Calculated properties

Within GGA-PBEsol, CsCaI3 in R-3c is found to have an E_form of -1.80 eV/atom.

CdHg6SeS6 in Imm2 was studied in r²SCAN, where its E_form equals -0.31 eV/atom.

ordered KI0.5Br1.5 in C2/m was studied in MACE-MPA-0 (machine-learned potential), where its E_form equals -1.36 eV/atom.

Within GGA-PBEsol, ordered SrScAgTe0.5Se2.5 in Cm is found to have an E_form of -1.35 eV/atom.

ordered Sr2PtCd3Al3.5Ga0.5 in I-42m was studied in HSE06, where its E_form equals -0.37 eV/atom.

ordered Na0.5Li0.5RuO2 in Fdd2 was studied in OFR2 (remark: doubtful: it includes the strain energy of another functional's geometry), where its E_form equals -1.17 eV/atom.

In the lab, ZrTe2 (P-3m1) shows a formation enthalpy of -1.016 eV/atom (powder, 298.15 K, fluorine combustion calorimetry). zirconium ditelluride in R-3m was studied in r2SCAN+D3(BJ)-ATM+SOC (remark: doubtful: it includes the strain energy of another functional's geometry), where its E_form equals -1.05 eV/atom.

Within r2SCAN+D3(BJ), a 2D sheet of Hf2TiTe6 in R-3 (1L) is found to have an E_form of -0.82 eV/atom.

Within r2SCAN+D3(BJ)-ATM, tetragonal sodium thioantimonate is found to have an E_form of -1.01 eV/atom.

Within LDA, V5Sn in Cmmm (remark: doubtful: it includes the strain energy of another functional's geometry) is found to have an E_form of 0.00 eV/atom.

Within GGA-PBEsol, Cd3Ga in Cmcm is found to have an E_form of 0.06 eV/atom.

Within HSE06, Ti3V in Cmcm (remark: doubtful: it includes the strain energy of another functional's geometry) is found to have an E_form of 0.06 eV/atom.

Cu3NiTe2Se2 in Cmm2 was studied in AM05, where its E_form equals 0.06 eV/atom.

Experimentally, ZnTiO3 (R-3) has a formation enthalpy of -309.1 kcal/mol (298 K). zinc metatitanate in Cmc21 was studied in r2SCAN+rVV10, where its E_form equals -2.65 eV/atom.

Within rVV10, ordered Mo0.75W0.25Se0.25S1.75 in Cm is found to have an E_form of -0.90 eV/atom.

Sr2MgV2O8 in R-3m was studied in GGA-PBEsol, where its E_form equals -2.72 eV/atom.

VFe4S4 in I4/m was studied in GGA-PBEsol, where its E_form equals -0.54 eV/atom.

ordered Hg0.5Zn0.5S0.5Te0.5 in P2 was studied in PET-MAD-S 1.6+D3(BJ) (machine-learned potential), where its E_form equals -0.37 eV/atom.

V8O in P42/mnm was studied in r²SCAN, where its E_form equals -0.55 eV/atom.

Within HSE06, ordered Cr3Sn0.25Si0.75 in Fm-3 is found to have an E_form of 0.63 eV/atom.

Rh2Sb in Pnma was studied in PET-OMat-S (machine-learned potential), where its E_form equals -0.33 eV/atom.

Within PET-OMat-S (machine-learned potential), Ba5CaAs6 in Amm2 is found to have an E_form of -1.04 eV/atom.

Sr2MgBiP in Cmc21 was studied in GGA-PBEsol, where its E_form equals -0.92 eV/atom.

Ti5Pt3 in Cmmm was studied in MACE-MPA-0 (machine-learned potential), where its E_form equals -0.73 eV/atom.

Within GGA-PBEsol, Hg2SiS4 in I-42m is found to have an E_form of -0.40 eV/atom.

Within GGA-PBEsol, Sr2In2O5 in C2/m is found to have an E_form of -2.14 eV/atom.

Within r2SCAN+D3(BJ), Mo2ReS4Se2 in Cm is found to have an E_form of -0.73 eV/atom.

Within GGA-PBEsol, Hf2ZrVN4 in R3m is found to have an E_form of -1.67 eV/atom.

Within MACE-MPA-0 (machine-learned potential), YMn2Si in R3m is found to have an E_form of -0.44 eV/atom.

ordered Hf1.5Ti0.5Pt9In in I4mm was studied in r²SCAN, where its E_form equals -0.92 eV/atom.

Within GGA-PBEsol, RhAl6Ge2 in P-62m is found to have an E_form of -0.29 eV/atom.

GaAl2N2P in P3m1 was studied in OFR2 (remark: doubtful: it includes the strain energy of another functional's geometry), where its E_form equals -0.78 eV/atom.